Q: What does HISS give for rhombohedral gold (Au) in R3̄m?
A: The near-Fermi-level density of states (DOS, window half-width ≈ 0.4 eV) is 0.213 states/eV per atom.

Task: estimate the r2SCAN+D3(BJ) result for v_Se[0] (site 1 of 3) in monoclinic PdNb₂Se₆ in C2/m (45 atoms/cell).
Answer: near-Fermi-level density of states (DOS, window half-width ≈ 0.4 eV) 0.263 states/eV per atom

Task: estimate the r2SCAN+D4 result for a sheet of monoclinic copper(III) fluoride (CuF₃) in C2/m (2L).
Answer: valence band maximum below the vacuum level 10.2 eV

Q: What does HSE06 hybrid DFT give for Pd5CuGa6 in Cmmm (remark: doubtful: it includes the strain energy of another functional's geometry)?
A: The formation energy is -0.6 eV atom⁻¹.

Task: estimate the HSE06 hybrid DFT result for monoclinic Ca₄MgCdP₂As₂ in Cm.
Answer: mh* (harmonic average over directions) 0.371 m₀

Task: estimate the BEEF-vdW result for Mo_Ta (site 1 of 3) in monoclinic Ta₅In in C2/m (on 1 of 20 sublattice sites) (remark: doubtful: it includes the strain energy of another functional's geometry).
Answer: substitution energy E_sub -0.1 eV

Q: What does r2SCAN meta-GGA give for Cd_Mg (next to 4 Ir and 10 Mg) in trigonal Mg₆Ir₂Ag in P3̄m1 (on 1 of 24 sublattice sites)?
A: The near-Fermi-level density of states (DOS, window half-width ≈ 0.4 eV) is 0.368 states/eV per atom.

Task: estimate the B3LYP result for orthorhombic SnPbGe₄Si₁₀ in Amm2.
Answer: photon energy at which the absorption coefficient reaches 10 μm⁻¹ 2.925 eV, reflectivity R(λ = 589 nm) 33.75 %, n at 589 nm 3.773, k at 589 nm 0.019, n at 193 nm 1.442 and k at 193 nm 3.353

Q: What does optB86b-vdW give for Bi2S2Te in R-3m (remark: doubtful)?
A: The mh* (harmonic average over directions) is 2.010 m₀.

Task: estimate the DFT-LDA result for Pb_Si (site 2 of 4) in triclinic RuSi₄P₄ in P1 (on 1 of 16 sublattice sites).
Answer: calculated width of the largest electronic gap close to EF 1.259 eV and calculated highest occupied to lowest unoccupied eigenvalue gap 1.259 eV
Experimentally, undoped RuSi4P4 (P1) has a band gap of 1.9 eV (powder, diffuse reflectance).

Task: estimate the r2SCAN meta-GGA result for As substituting for Si in ZrCoSi in P4/nmm (1 in 8).
Answer: near-Fermi-level density of states (DOS, window half-width ≈ 0.4 eV) 0.615 states/eV per atom

Q: What does DFT-LDA give for the cubic CeHg (110) surface in Pm3̄m (slab thickness = 8.0 Å)?
A: The work function φ is 3.5 eV.

Task: estimate the DFT (PBEsol) result for Br substituting for O (6-fold site) in tetragonal SrTiO3 in I4/mcm (1 in 24) (remark: doubtful).
Answer: net spin magnetic moment per cell 0.241 Bohr magnetons and maximum local spin moment 0.029 Bohr magnetons

Task: estimate the LAK result for Ge_Mo in 2H-molybdenum disulfide in P6₃/mmc (on 1 of 8 sublattice sites) (remark: doubtful: it includes the strain energy of another functional's geometry).
Answer: substitution energy E_sub 5.3 eV

Q: What does DFT (PBEsol) give for a neutral Sb interstitial in In5Al3Sb8 in Cm (48-atom cell, from the pure elements)?
A: The E_form is 2.0 eV.

Task: estimate the r2SCAN+D3(BJ)-ATM result for Bi_Cd[0] (site 2 of 2) in triclinic CdBiSb in P1 (pure-element reservoirs, 36-atom supercell).
Answer: E_form 0.2 eV

Q: What does DFT-LDA give for I_Te in tetragonal Cu₂CdSnTe₄ in I4̄2m (on 1 of 16 sublattice sites)?
A: The calculated width of the largest electronic gap close to EF is 0.288 eV and the calculated highest occupied to lowest unoccupied eigenvalue gap is 0.000 eV.

Q: What does r2SCAN+SOC give for the (10-11) surface of AlB2-type TaB2 in P6/mmm (8.3 Å film)?
A: The near-Fermi-level density of states (DOS, window half-width ≈ 0.2 eV) is 0.203 states/eV per atom.

Task: estimate the r2SCAN meta-GGA result for monoclinic Hg₂Mg₂BeSe₃Te₂ in Cm.
Answer: V/N 28 Å³/atom

Q: What does DFT (PBEsol) give for Ga_W in a sheet of WSeTe (6.25% Ga doping)?
A: The near-Fermi-level density of states (DOS, window half-width ≈ 0.4 eV) is 0.261 states/eV per atom.

Task: estimate the r2SCAN meta-GGA result for the monoclinic CrCo₅ (010) surface in Cm (slab thickness = 7.4 Å) (remark: doubtful: the cells may be in different spin or electronic states, so their differences needn't come from the stated change).
Answer: γ_surf 2.3 J m-2

Q: What does DFT (PBEsol) give for a neutral P-on-As antisite (site 1 of 3) in Al4PAs3 in R3m (32-atom cell, from the pure elements)?
A: The E_form is -0.3 eV.

Q: What does optPBE-vdW give for the monoclinic Ca₂Rh₂Sb (100) surface in C2/c (slab thickness = 19.2 Å) (remark: doubtful: it includes the strain energy of another functional's geometry)?
A: The γ_surf is 1.2 J m-2.

Q: What does DFT (PBEsol) give for KHBr2 in I4/mcm?
A: The formation energy is -1.2 eV atom⁻¹.

Q: What does DFT (PBEsol) give for Na_Ta[0] (site 2 of 2) in trigonal NaSr₂Ta₃O₉ in P3̄m1 (30 atoms/cell)?
A: The average outward displacement of the defect's nearest neighbors is 0.135 angstrom and the maximum host-atom displacement is 0.253 angstrom.

Q: What does r2SCAN meta-GGA give for the monoclinic NiVO₄ (001) surface in C2/m (slab thickness = 12.0 Å) (remark: doubtful)?
A: The work function φ is 6.8 eV.

Task: estimate the HSE06 hybrid DFT result for Mn_Sn in stannite copper cadmium tin selenide in I4̄2m (on 1 of 4 sublattice sites) (remark: doubtful: the moment doesn't fit the electron count, so bands are partly filled on this k-mesh).
Answer: calculated width of the largest electronic gap close to EF 0.447 eV, calculated highest occupied to lowest unoccupied eigenvalue gap 0.000 eV, net spin magnetic moment per cell 3.739 Bohr magnetons and maximum local spin moment 4.281 Bohr magnetons
Experimentally, undoped Cu2CdSnSe4 (I-42m) has a band gap of 0.9 eV.

Q: What does HISS give for monoclinic CaY₃Ni₈ in Cm?
A: The near-Fermi-level density of states (DOS, window half-width ≈ 0.4 eV) is 0.437 states/eV per atom.

Q: What does WC give for a neutral In-on-Ga antisite (site 3 of 3) in InGa3AlN5 in R3m (40-atom cell, from the pure elements) (remark: doubtful: it includes the strain energy of another functional's geometry)?
A: The E_form is 1.5 eV.

Task: estimate the r2SCAN meta-GGA result for Ag_Ni (site 2 of 2) in tetragonal TiNi₄Al₅ in P4/mmm (on 1 of 16 sublattice sites).
Answer: substitution energy E_sub 1.8 eV

Q: What does MACE-MPA-0 (machine-learned potential) give for tetragonal Cr₂Ga in I4/mmm?
A: The V/N is 13 Å³/atom.

Q: What does DFT (PBEsol) give for Pt_Rh[0] in tetragonal Rh₄Pt in I4/m (30 atoms/cell)?
A: The near-Fermi-level density of states (DOS, window half-width ≈ 0.4 eV) is 1.460 states/eV per atom.